DFT results

- In2 S3 [No. 62]: r2SCAN+D3(BJ) volume 25.4 A^3/atom [observed: In2 S3 (R-3c): volume = 21.83 Å³/atom (diffraction)]
- Fe3 La1 Sn6 [No. 59]: DFT-PBE volume 21.0 A^3/atom
- Au2 In5 Sb1 Sn1 [No. 44]: DFT-PBEsol volume 25.9 A^3/atom
- Cu1 O6 Sc1 Sr2 [No. 225]: DFT-PBEsol volume 11.9 A^3/atom
- YCu2O4 [I41/a], +1.5% biaxial strain in the (001) plane: DFT-PBEsol volume 10.9 A^3/atom
- Ta4VCo5 [P4/mmm]: MACE-MPA-0 (machine-learned potential) volume 13.7 A^3/atom
- Cd1 Se1 [No. 194]: PET-OMat-S (machine-learned potential) volume 24.1 A^3/atom [observed: Cd1 Se1 (P63mc): volume = 28.05 Å³/atom (diffraction)]
- C4 Si1 Ta2 Ti1 [No. 160]: DFT-PBEsol volume 10.1 A^3/atom
- Ag1 Cd1 Cs1 S2 [No. 13]: DFT-PBEsol (remark: doubtful: it relaxed to a cell whose proportions differ from the given one's by over 8%) volume 27.3 A^3/atom
- Ba1 O6 Pb1 Ti2 [No. 38], +0.8% uniaxial deformation along [010]: DFT-PBEsol volume 12.6 A^3/atom
- Co1 In2 [No. 70], at 10 gigapascals: PET-OMat-S (machine-learned potential) volume 17.0 A^3/atom [observed: Co1 In2 (Fddd) at ambient pressure: volume = 18.46 Å³/atom (diffraction)]
- Pd8 W1 [No. 139]: DFT-r2SCAN volume 14.9 A^3/atom
- Al1 In5 N4 Sb2 [No. 156]: r2SCAN+SOC volume 19.2 A^3/atom
- HfPtGe [Pnma]: DFT-r2SCAN volume 16.8 A^3/atom
- Co2 Ni1 Ti3 [No. 15], -2.25% uniaxial deformation along [001]: DFT-PBEsol volume 12.9 A^3/atom
- Ag2 Sn1 Te3 [No. 36]: DFT-r2SCAN volume 33.6 A^3/atom
- Mo2 Ru1 Ta1 W2 [No. 139]: DFT-HSE06 volume 15.6 A^3/atom
- ThSi2-type YSi2 [No. 141]: DFT (LDA) volume 18.2 A^3/atom [observed: YSi2 (P6/mmm): volume = 17.71 Å³/atom (diffraction)]
- γ-ZrH: PET-MAD-S 1.6 (machine-learned potential) volume 13.2 A^3/atom [observed: volume = 13.01 Å³/atom (diffraction)]
- CoPd2Ni6 [C2/m]: SevenNet-0 (machine-learned potential) volume 11.9 A^3/atom
- Pb1 V1 [No. 198]: DFT (LDA) volume 18.2 A^3/atom
- VAl4 [I4/m]: DFT-PBEsol volume 14.9 A^3/atom
- La1 O2 [No. 225]: rSCAN volume 15.8 A^3/atom
- Pb2 Se3 Sn1 [No. 164]: DFT (LDA) volume 26.6 A^3/atom
- Al2 B2 N1 P3 [No. 156]: MS-B86bl volume 13.6 A^3/atom
- Ga [R-3m], -0.75% biaxial strain in the (0001) plane: BEEF-vdW volume 23.3 A^3/atom [observed: unstrained Ga (Cmcm): volume = 18.63 Å³/atom (220 K, diffraction)]
- NiZnC6N6 [Fm-3m]: DFT-r2SCAN volume 19.4 A^3/atom
- Al4 Rh1 Sc1 Sn1 [No. 123], (100) plane strained biaxially by +0.5%: DFT-PBEsol volume 17.8 A^3/atom
- CTe2 [Cmce]: DFT (LDA) (remark: doubtful: it relaxed to a cell whose proportions differ from the given one's by over 8%) volume 26.4 A^3/atom
- Co3 Mo1 W2 [No. 25], at 3 gigapascals: r2SCAN+rVV10 volume 12.7 A^3/atom
- Al7 Cu2 Pt5 [No. 65]: DFT-r2SCAN volume 14.0 A^3/atom
- Nb1 P2 [No. 12], (001) plane strained biaxially by +3%: DFT-PBEsol volume 16.2 A^3/atom